{"formula": "CuAu-I ordered InGaAs2", "sg": "P-4m2", "case": "ε_biax = -0.75% in the (001) plane", "xc": "PBEsol", "E_strain [meV per atom]": 0.835, "average in-plane stress (tensile positive) [GPa]": -0.683}
{"formula": "CsSnF3", "sg": "Pm-3m", "xc": "LDA", "theoretical E_g (direct) [eV]": 1.145}
{"formula": "rhombohedral MgZnSi2O6", "sg": "R3", "case": "using the CdZnSi2O6 cell parameters", "xc": "PBEsol", "avg. NN distance r_NN [Å]": 1.849, "mean Mg-site bond distance (CN = 6) [Å]": 2.191}
{"formula": "SnSiO4", "sg": "Cmmm", "case": "+6.75% shear strain between [100] and [010]", "xc": "HSE06@PBE", "theoretical E_g (direct) [eV]": 4.089}
{"formula": "rhombohedral InSc3O6", "sg": "R3", "xc": "MACE-MPA-0 (machine-learned potential)", "G_VRH [GPa]": 76.41, "Young's modulus E in the Hill approximation [GPa]": 198.4, "C11 [GPa]": 282.0, "C12 [GPa]": 132.6, "C13 [GPa]": 101.9, "C33 [GPa]": 246.0}
{"formula": "Mg4HfSiO8", "sg": "C2/m", "xc": "PBEsol", "theoretical E_g (direct) [eV]": 3.370}
{"formula": "triclinic CdIn2Te4", "sg": "P1", "xc": "PBE", "heat of formation [eV atom⁻¹]": -0.37}
{"formula": "rhombohedral GeSi9", "sg": "R3m", "case": "ε_biax = +1.5% in the (0001) plane", "xc": "GFN1-xTB (tight binding)", "cell volume per atom [A^3/atom]": 22.7}
{"formula": "Pd4Bi3Sb", "sg": "P-6m2", "xc": "MACE-MPA-0 (machine-learned potential)", "G_VRH [GPa]": 24.04, "Young's modulus E in the Hill approximation [GPa]": 65.92, "C11 [GPa]": 112.6, "C12 [GPa]": 81.16, "C13 [GPa]": 64.94, "C33 [GPa]": 120.5}
{"formula": "fcc CoH", "xc": "WC", "remark": "without LO-TO splitting", "highest-frequency Γ mode without LO–TO splitting [cm-1]": 732}
{"formula": "B2 GdMg", "xc": "PBEsol", "net spin moment [μB per atom]": 3.81, "lab value": "net moment = 2.5 μB/atom (roughly, the net moment of a canted state, at a low temperature, by magnetisation measurements)"}
{"formula": "cubic TiTaRu2", "sg": "Fm-3m", "xc": "PBEsol", "remark": "doubtful", "N(E) within ~0.2 eV of E_F [states/eV per atom]": 0.862}
{"formula": "W3TlO9", "sg": "P6mm", "xc": "PBE", "lattice constant a [Å]": 7.480, "length of lattice vector c [Å]": 3.847, "calculated density [g cm⁻³]": 8.017, "avg. NN distance r_NN [Å]": 2.016, "shortest Tl–neighbor distance in the first coordination shell [Å]": 3.097, "maximum distance from Tl to its first-shell neighbors [Å]": 3.097}
{"formula": "cubic TiTe", "sg": "F-43m", "xc": "SevenNet-0 (machine-learned potential)", "ΔE relative to the NiAs-type structure [meV per atom]": 625.7}
{"formula": "orthorhombic Ba2VRuO6", "sg": "Fmmm", "xc": "PBE+U", "cell volume per atom [A^3/atom]": 12.9}
{"formula": "hexagonal LaAg2", "sg": "P6/mmm", "xc": "r2SCAN", "remark": "without LO-TO splitting", "highest-frequency Γ mode without LO–TO splitting [cm-1]": 153}
{"formula": "monoclinic Ge3Si3N8", "sg": "Pm", "case": "-3% biaxial strain in (001), no Poisson relaxation", "xc": "PBE+D3(BJ)", "remark": "doubtful", "hole effective mass m_h* harmonically averaged over directions [m_0]": 8.890}
{"formula": "trigonal FeNiO2", "sg": "P3m1", "xc": "PBE", "largest on-site spin moment [μ_B]": 3.650}
{"formula": "monoclinic RbSO2F", "sg": "P2_1/m", "case": "+2% biaxial strain in (001), no Poisson relaxation", "xc": "HSE06@PBE", "theoretical E_g (direct) [eV]": 5.772}
{"formula": "Zn6PAs3", "sg": "R-3m", "xc": "PET-OMAD-S (machine-learned potential)", "B_0 [GPa]": 72}
{"formula": "rhombohedral TlSbO3", "sg": "R-3", "case": "using the BiSbO3 cell parameters", "xc": "PBEsol", "CBM effective mass [m_0]": 0.74}
{"formula": "1T-HfSe2", "sg": "P-3m1", "case": "+3% biaxial strain in (0001), no Poisson relaxation", "xc": "LDA", "remark": "without LO-TO splitting", "highest-frequency Γ mode without LO–TO splitting [cm-1]": 204}
{"formula": "orthorhombic WMoCo2Al4", "sg": "Pmm2", "xc": "PBE", "remark": "not the ground state", "calculated density [g cm⁻³]": 7.531, "avg. NN distance r_NN [Å]": 2.588, "lattice constant a [Å]": 3.504, "b lattice parameter [Å]": 3.862, "length of lattice vector c [Å]": 8.237, "mean W-site bond distance (CN = 12) [Å]": 2.766}
{"formula": "CsKAgAuCl6", "sg": "P42/mmc", "xc": "PET-OMat-S (machine-learned potential)", "heat of formation [eV atom⁻¹]": -1.19}
{"formula": "Ge2Sb2Se5", "sg": "Cm", "xc": "HSEsol", "theoretical band gap [eV]": 0.24}
{"formula": "hexagonal WMoS4", "sg": "P-6m2", "case": "uniaxially strained by +2% along [11-20], zero transverse strain", "xc": "GFN1-xTB (tight binding)", "remark": "doubtful: it relaxed to a cell whose proportions differ from the given one's by over 8%; without LO-TO splitting", "highest-frequency Γ mode without LO–TO splitting [cm-1]": 438}
{"formula": "VSe2", "case": "two-dimensional (2D) nanosheet, +1.5% uniaxial strain along the shortest lattice vector", "xc": "PBE", "work function Φ [eV]": 5.01}
{"formula": "K2MgHfO4", "sg": "C2/m", "case": "+2% uniaxial strain along [001], other dimensions held", "xc": "PBEsol", "E_strain [meV per atom]": 2.589, "tension-positive uniaxial stress [GPa]": 3.328}
{"formula": "tetragonal InNaO", "sg": "P4/mmm", "case": "ε_biax = +1% in the (001) plane", "xc": "PET-OMat-S (machine-learned potential)", "E_strain [meV per atom]": 0.942, "average in-plane stress (tensile positive) [GPa]": 0.825}
{"formula": "TiPdSi2", "sg": "Pmn21", "xc": "PET-MAD-S 1.6 (machine-learned potential)", "heat of formation [eV atom⁻¹]": -0.51}
{"formula": "monoclinic BaCaTi2O6", "sg": "Cm", "case": "using the BaSrTi2O6 cell parameters", "xc": "r2SCAN", "avg. NN distance r_NN [Å]": 2.030, "mean Ca-site bond distance (CN = 12) [Å]": 2.766}
{"formula": "orthorhombic YAgSTe", "sg": "Pmm2", "case": "ε_biax = +2% in the (001) plane", "xc": "PBEsol", "cell volume per atom [A^3/atom]": 24.9}